DFT results

[PBEsol] Al₃Cu₃Ir₂ (112̄0) surface (P3m1), t_film = 8.3 Å: mean density of states in a window of roughly ±0.2 eV centred on E_F = 0.417 states/eV per atom
[HSE06] BiAg₄Ba₂As₃ (P4̄m2), neutral Kr interstitial (Krᵢ), 30-atom supercell: mean density of states in a window of roughly ±0.4 eV centred on E_F = 0.204 states/eV per atom
[r2SCAN] Cd6Zn6S9Te2Se (P31m): directional harmonic mean hole mass ⟨1/m_h*⟩⁻¹ = 0.345 m_e, excess enthalpy over a mechanical mixture of P3m1 Cd₂Zn₂S₃Se and P3m1 Cd₂Zn₂S₃Te = -1.519 meV atom⁻¹
[r2SCAN+D4] ZnGaInO₄ (R3m), Li incorporated on the In sublattice (LiIn), substituted fraction x = 1/4: net spin magnetic moment per cell = 2 μ_B, largest atomic spin magnetic moment = 0.542 μ_B
[r2SCAN+D3(BJ)-ATM] Ti₁₀Si₇ (P3̄1m), neutral vacant Ti site (VTi) (site 2 of 3), supercell size: 34 atoms, chemical potential limit: Si-rich: formation energy = 1.87 eV
[r2SCAN] Ba2CdTeO6 (Fm-3m), neutral Ba vacancy, 30-atom cell: calculated largest spacing between adjacent energy levels near the Fermi level = 1.705 eV, calculated HOMO-LUMO gap = 0.000 eV; vs experiment: undoped Ba2CdTeO6 (I4/m): band gap 3.3 eV (powder, diffuse reflectance)
[PBEsol] SnGe₅Se₁₂ (C2): mean Ge–neighbor distance (4 nearest neighbors) = 2.377 angstrom, mean Sn–neighbor distance (4 nearest neighbors) = 2.562 angstrom
[PET-OMat-S (machine-learned potential)] Al₃Ga₂InP₆ (P4̄m2), neutral P-on-Al antisite (PAl) (site 2 of 2), 24-atom supercell, elemental reference states: formation energy = 2.91 eV
[LDA] Pt₂VS₃Se₃ (Cm), 2D form, 1L (remark: doubtful: the smearing may have much effect on the result): largest atomic spin magnetic moment = 0.947 μ_B
[r2SCAN+D3(BJ)-ATM] RuLaBa₂O₆ (P1̄) (remark: not the ground state): largest atomic spin magnetic moment = 1.816 μ_B; vs experiment: ordered moment 1.96 μB (powder, for Ru, neutron diffraction)
[HSE06] MoGaO₄F (100) surface (P4/nmm), t_film = 6.8 Å: ionization potential (IP) = 9.40 eV
[r2SCAN] Zn₂Cd₃MgSe₆ (P3m1), neutral vacant Se site (VSe) (site 3 of 6), 48-atom supercell, elemental reference states: formation energy = 2.99 eV
[HSE06] InScCaO₄ (Cmc2₁): excess enthalpy over a mechanical mixture of Cmcm CaSc₂O₄ and Cmcm CaIn₂O₄ = 14.1 meV atom⁻¹
[r2SCAN] In₃Cu₂Y₃ (P6̄2m): formation energy from the elements = -0.50 eV/atom
[HSE06] Mn₂Ge (P6₃/mmc): mean density of states in a window of roughly ±0.4 eV centred on E_F = 0.330 states/eV per atom, degree of spin polarisation around E_F = -27.94 %, largest atomic spin magnetic moment = 3.515 μ_B
[TM] Co₂La₂Mg (C2/m): mean density of states in a window of roughly ±0.2 eV centred on E_F = 0.710 states/eV per atom
[HSE06+D3(BJ)] InSbSSe₂ (P3m1), 2D form, 1L: calculated band-gap energy = 1.33 eV
[r2SCAN+D3(BJ)] Ge₃AsP₂ (C2/m), In incorporated on the Ge sublattice (InGe) (next to 1 Ge and 3 P), substituted fraction x = 1/18 (remark: doubtful): net spin magnetic moment per cell = 0.500 μ_B, largest atomic spin magnetic moment = 0.041 μ_B
[HSE06] AgAl5 (P-3m1), (10-10) surface, 5.0 Å film (remark: doubtful: it includes the strain energy of another functional's geometry): surface energy = 0.85 J/m²
[PET-OMat-S (machine-learned potential)] Ni₂MnW (I4/mmm): lowest ω_opt(Γ) (< 0 if imaginary) = 166.8 1/cm
[HISS] Ca2PtAu (Fm-3m), Y substituting for Ca, 1 in 16: mean density of states in a window of roughly ±0.4 eV centred on E_F = 0.396 states/eV per atom
[r2SCAN+SOC] GaSc (Cmcm): mean density of states in a window of roughly ±0.2 eV centred on E_F = 0.770 states/eV per atom, average Fermi velocity = 3.224 10⁵ m/s
[r2SCAN] Sc4Ir3Ag (R-3m): mean density of states in a window of roughly ±0.2 eV centred on E_F = 0.487 states/eV per atom
[r2SCAN] HfNiAs₂, (001) slab, with a thickness of about 13 Å, orientation given in the ordered crystal's own axes: mean density of states in a window of roughly ±0.2 eV centred on E_F = 0.523 states/eV per atom